According to DFT (PBE), hexagonal WC (space group P-6m2) has an average volume per atom of 10.5 Å^3/atom. Experiment gives it a volume of 10.38 Å³/atom (diffraction).
According to DFT (PBEsol), a neutral zirconium vacancy (V(Zr)) (site 2 of 2) in tetragonal Zr2SiGeO8 (space group I-4) (24-atom host supercell, chemical potentials taken from the elemental phases) has a formation enthalpy of 16.73 eV.
According to DFT (PBEsol), tetragonal FePtGa2 (space group P4/mmm) has a ΔEf of -0.36 eV atom⁻¹.
At the PBE+D3 level, a carbon substitutional on nitrogen (C(N)) in w-AlN (biaxial ε∥ = +0.75% on (0001), doping level 1/18) shows a maximum site-projected spin moment of 0.176 μB.